CoCu$_{2}$In$_{2}$ in P3m1, trigonal | PBEsol+SOC (remark: doubtful) | largest spin moment on one atom: 0.402 μB
YCrF$_{6}$ in R$\bar{3}$, rhombohedral, -4.5% biaxial strain parallel to (0001) | DFT (PBEsol) | largest spin moment on one atom: 2.493 μB | energy relative to the unstrained cell: 1.398 meV/atom | mean in-plane stress, positive in tension: -0.381 GPa
LiFeF$_{6}$ in P312, trigonal | BLYP | largest spin moment on one atom: 2.137 μB
SrRuTeO$_{6}$ in P312, trigonal, -0.8% strain applied along the [0001] axis | HSEsol | largest spin moment on one atom: 1.561 μB
UNI in P4/nmm, tetragonal | rVV10+SOC | largest spin moment on one atom: 1.686 μB | largest orbital moment on one atom, in size: 1.797 μB
Mn$_{2}$VO$_{4}$ in C2/m, monoclinic, using the Zn$_{2}$VO$_{4}$ cell parameters | r2SCAN meta-GGA | largest spin moment on one atom: 4.030 μB
Ba2V2Se2OF2 in I4/mmm | r2SCAN meta-GGA (remark: not the ground state) | largest spin moment on one atom: 2.355 μB
LiRuF$_{6}$ in R$\bar{3}$, rhombohedral | AM05 | largest spin moment on one atom: 1.952 μB
Ba$_{2}$NiSeO$_{6}$ in Fm$\bar{3}$m, cubic | r2SCAN meta-GGA (remark: not the ground state) | largest spin moment on one atom: 1.697 μB
Ca5VO6 in C2/m, -1% uniaxial strain along [010] | MVS (remark: not the ground state) | largest spin moment on one atom: 2.596 μB
CuGeF$_{6}$ in P$\bar{1}$, triclinic | HSE06 hybrid DFT | largest spin moment on one atom: 0.869 μB
Tl$_{2}$MnCl$_{5}$Br in I4mm, tetragonal, using the Cs$_{2}$MnCl$_{5}$Br cell parameters | DFT (PBEsol) | largest spin moment on one atom: 2.776 μB
nickel orthosilicate in Fd$\bar{3}$m, cubic, -0.8% biaxial strain parallel to (110) | optB88-vdW | largest spin moment on one atom: 1.560 μB; vs experiment: Ni2SiO4 (Pnma): ordered moment = 2.08 μB (for Ni, the larger of two sites' moments, at 2 K, by neutron diffraction, on a powder)
nickel carbodiimide in P$\bar{6}$m2, hexagonal, under 8 GPa pressure | LDA+U | largest spin moment on one atom: 1.490 μB
copper metavanadate in P$\bar{1}$, triclinic, +1% strain applied along the [001] axis | r²SCAN+rVV10 | largest spin moment on one atom: 0.678 μB; vs experiment: unstrained CuV2O6 (triclinic, P-1): ordered moment = 0.72 μB (for Cu, 0 K, powder neutron diffraction with NMR extrapolation)
MnAlF5 in Immm | DFT (PBEsol) | largest spin moment on one atom: 4.267 μB; vs experiment: MnAlF5 (phase not stated): ordered moment = 4.05 μB (for Mn, 1.2 K)
V$_{2}$SnWS$_{8}$ in Pmm2, orthorhombic | HISS | largest spin moment on one atom: 1.579 μB
CdNiC2O6 in R-3, +1% biaxial strain in the (0001) plane | DFT-LDA | largest spin moment on one atom: 1.561 μB
RuAlCl$_{6}$ in R$\bar{3}$m, rhombohedral, +2% strain applied along the [0001] axis | rVV10 (remark: not the ground state) | largest spin moment on one atom: 0.750 μB | energy relative to the unstrained cell: 2.384 meV/atom | uniaxial stress, positive in tension: 1.283 GPa
Rb$_{4}$RuO$_{4}$ in C2/m, monoclinic | HSE06 hybrid DFT | largest spin moment on one atom: 1.144 μB
Cs2BaMnBr6 in P-3m1 | r2SCAN meta-GGA | largest spin moment on one atom: 4.626 μB
CoPtF6 in R-3, +1.6% biaxial strain in the (10-10) plane | r2SCAN meta-GGA | largest spin moment on one atom: 2.691 μB | energy relative to the unstrained cell: 1.659 meV/atom | mean in-plane stress, positive in tension: 1.358 GPa
Mn$_{4}$S$_{3}$Te in Cm, monoclinic, using the Cd$_{4}$S$_{3}$Te cell parameters | HSE12s | largest spin moment on one atom: 4.734 μB
CrAlSe$_{3}$ in Cmc2$_{1}$, orthorhombic | HLE17 | largest spin moment on one atom: 3.538 μB
RhO$_{2}$F$_{6}$ in P$\bar{1}$, triclinic | rVV10 | largest spin moment on one atom: 1.209 μB
RbOsF$_{6}$ in R$\bar{3}$m, rhombohedral, using the CsOsF$_{6}$ cell parameters | PBEsol+SOC | largest spin moment on one atom: 2.025 μB | largest orbital moment on one atom, in size: 0.148 μB
Li$_{3}$CoO$_{4}$ in Cmmm, orthorhombic | DFT-LDA (remark: not the ground state) | largest spin moment on one atom: 1.040 μB
LaMnSbO$_{6}$ in P312, trigonal, -1% biaxial strain parallel to (10$\bar{1}$0) | DFT (PBEsol) | largest spin moment on one atom: 2.501 μB | energy relative to the unstrained cell: 1.811 meV/atom | mean in-plane stress, positive in tension: -2.228 GPa
MnCdCl2 in C2/m | HSE06 hybrid DFT (remark: doubtful: it relaxed to a cell whose proportions differ from the given one's by over 8%) | largest spin moment on one atom: 4.610 μB
FeBaSeO6 in P312, cell parameters taken from BaFeTeO6 | r2SCAN meta-GGA (remark: doubtful) | largest spin moment on one atom: 1.855 μB
La2Mn2O3S2 in I4/mmm, on the lattice of La2Fe2O3S2 | r²SCAN+rVV10 | largest spin moment on one atom: 4.123 μB
AgCuAsO$_{4}$ in I$\bar{4}$, tetragonal, shear strain of +3% between the [100] and [001] directions | HISS | largest spin moment on one atom: 0.823 μB | energy relative to the unstrained cell: 0.807 meV/atom | shear stress: 0.610 GPa